First-principles data

Crystal & Space group & Case & Functional & Result & measured \\
\hline
GeC₇ & P4̄3m & (001) in-plane biaxial strain of +0.5% & PBEsol & hole effective mass (harmonic mean over directions) 0.343 mₑ; energy relative to the unstrained structure 0.816 meV/atom; half-trace of the in-plane stress tensor (compression negative) 3.842 GPa & - \\
Ni₄SeTe₃ & P6̄m2 & - & MACE-MPA-0 (machine-learned potential) & wavenumber of the lowest-lying optical phonon at the Brillouin zone centre (negative if imaginary) 41.66 1/cm & - \\
tetrataenite (FeNi) & - & - & WC & net spin moment 1.62 μB/atom & Fe0.5Ni0.5 (alloy, Fm-3m): saturation moment per atom 1.69 μB (experimental value quoted from Swartzendruber et al.) \\
Lu₂Si₂O₇ & Fd3̄m & - & r2SCAN & hole effective mass (harmonic mean over directions) 1.344 mₑ & - \\